{"compound": "trigonal B3P2Sb", "space_group": "P3m1, #156", "system": "under biaxial strain of +0.5% in the (0001) plane", "method": "r²SCAN", "cell parameter a [Å]": 3.400, "c-axis lattice parameter [Å]": 8.311, "mass density [g cm⁻³]": 4.314, "mean distance to the closest neighbouring atom [Å]": 1.997, "shortest P nearest-neighbour distance [Å]": 1.921, "maximum first-shell P–neighbour separation r_max [Å]": 2.062}
{"compound": "rhombohedral Ga3In4P3As4", "space_group": "R3m, #160", "system": "-1.5% [0001] uniaxial strain", "method": "r²SCAN", "cell parameter a [Å]": 4.137, "c-axis lattice parameter [Å]": 69.89, "mass density [g cm⁻³]": 5.103, "mean distance to the closest neighbouring atom [Å]": 2.471, "shortest As nearest-neighbour distance [Å]": 2.426, "maximum first-shell As–neighbour separation r_max [Å]": 2.623}
{"compound": "monoclinic Mo3Ta", "space_group": "P2/m, #10", "method": "r²SCAN", "cell parameter a [Å]": 2.779, "lattice parameter b [Å]": 4.485, "c-axis lattice parameter [Å]": 5.266, "mass density [g cm⁻³]": 12.05, "mean distance to the closest neighbouring atom [Å]": 2.743, "lattice angle β of the conventional cell [°]": 100.2}
{"compound": "SrCuO2", "space_group": "Cmcm", "method": "r²SCAN", "cell parameter a [Å]": 3.597, "lattice parameter b [Å]": 16.12, "c-axis lattice parameter [Å]": 3.931, "mass density [g cm⁻³]": 5.336, "mean distance to the closest neighbouring atom [Å]": 2.035, "shortest Sr nearest-neighbour distance [Å]": 2.481, "experiment": "a = 3.577, b = 16.342, c = 3.918 Å (orthorhombic zigzag-chain, single crystal, Cmcm setting, on the paper's own axes), density = 5.32 g/cm³ (single crystal, X-ray density)"}
{"compound": "tetragonal InHg2AgS4", "space_group": "I-42m, #121", "system": "+2% [001] uniaxial strain", "method": "r²SCAN", "cell parameter a [Å]": 5.859, "c-axis lattice parameter [Å]": 11.83, "mass density [g cm⁻³]": 6.150, "mean distance to the closest neighbouring atom [Å]": 2.516, "shortest In nearest-neighbour distance [Å]": 2.486, "maximum first-shell In–neighbour separation r_max [Å]": 2.486}
{"compound": "trigonal LaMg2As2", "space_group": "P-3m1, #164", "method": "PBEsol", "cell parameter a [Å]": 4.359, "c-axis lattice parameter [Å]": 7.166, "mass density [g cm⁻³]": 4.751, "mean distance to the closest neighbouring atom [Å]": 2.731}
{"compound": "orthorhombic SnGe5C2", "space_group": "Cmm2, #35", "system": "under 6 GPa", "method": "PBEsol", "remark": "doubtful", "cell parameter a [Å]": 6.589, "lattice parameter b [Å]": 7.613, "c-axis lattice parameter [Å]": 5.374, "maximum first-shell Ge–neighbour separation r_max [Å]": 2.558, "relative volume change [%]": -6.284}
{"compound": "tetragonal TiZr2Mg", "space_group": "P4/mmm, #123", "method": "r²SCAN", "cell parameter a [Å]": 3.039, "c-axis lattice parameter [Å]": 9.371, "mass density [g cm⁻³]": 4.886, "mean distance to the closest neighbouring atom [Å]": 3.013}
{"compound": "orthorhombic MgSn3O4", "space_group": "Amm2, #38", "method": "r2SCAN+rVV10", "cell parameter a [Å]": 3.831, "lattice parameter b [Å]": 7.485, "c-axis lattice parameter [Å]": 9.531, "mass density [g cm⁻³]": 5.400, "mean distance to the closest neighbouring atom [Å]": 2.090, "shortest Sn nearest-neighbour distance [Å]": 2.183}
{"compound": "In4GeSb2S", "space_group": "I-42m", "method": "r²SCAN", "cell parameter a [Å]": 6.308, "c-axis lattice parameter [Å]": 12.67, "mass density [g cm⁻³]": 5.321, "mean distance to the closest neighbouring atom [Å]": 2.689}
{"compound": "triclinic TiHf2Se3S3", "space_group": "P1, #1", "system": "under 1.5 GPa", "method": "r2SCAN+D3(BJ)", "cell parameter a [Å]": 6.223, "lattice parameter b [Å]": 6.231, "c-axis lattice parameter [Å]": 6.848, "mass density [g cm⁻³]": 6.224, "mean distance to the closest neighbouring atom [Å]": 2.499, "shortest Se nearest-neighbour distance [Å]": 2.562}
{"compound": "orthorhombic Cu5Au3", "space_group": "Cmmm, #65", "system": "under 9 GPa", "method": "r²SCAN", "cell parameter a [Å]": 7.341, "lattice parameter b [Å]": 7.600, "c-axis lattice parameter [Å]": 3.774, "mass density [g cm⁻³]": 14.33, "mean distance to the closest neighbouring atom [Å]": 2.595, "shortest Au nearest-neighbour distance [Å]": 2.566}
{"compound": "Al2Te3", "space_group": "Cc", "system": "at 2 GPa", "method": "r²SCAN", "cell parameter a [Å]": 7.183, "lattice parameter b [Å]": 12.54, "c-axis lattice parameter [Å]": 7.165, "mass density [g cm⁻³]": 4.746, "mean distance to the closest neighbouring atom [Å]": 2.579, "shortest Al nearest-neighbour distance [Å]": 2.534, "experiment": "Al2Te3 (hexagonal) at ambient pressure: density = 4.5 g/cm³ (298 K)"}
{"compound": "triclinic RbCsHOCl", "space_group": "P1, #1", "system": "under biaxial strain of +0.75% in the (001) plane", "method": "r²SCAN", "cell parameter a [Å]": 4.521, "lattice parameter b [Å]": 4.518, "c-axis lattice parameter [Å]": 6.930, "mass density [g cm⁻³]": 3.248, "mean distance to the closest neighbouring atom [Å]": 2.117, "shortest Cl nearest-neighbour distance [Å]": 2.916}
{"compound": "rhombohedral Ga2In2S3Se", "space_group": "R3m, #160", "method": "r2SCAN+D3(BJ)", "cell parameter a [Å]": 3.773, "c-axis lattice parameter [Å]": 48.16, "mass density [g cm⁻³]": 4.565, "mean distance to the closest neighbouring atom [Å]": 2.457}
{"compound": "rhombohedral TiCaSb2", "space_group": "R3m, #160", "method": "r²SCAN", "cell parameter a [Å]": 4.097, "c-axis lattice parameter [Å]": 21.99, "mass density [g cm⁻³]": 5.166, "mean distance to the closest neighbouring atom [Å]": 2.901}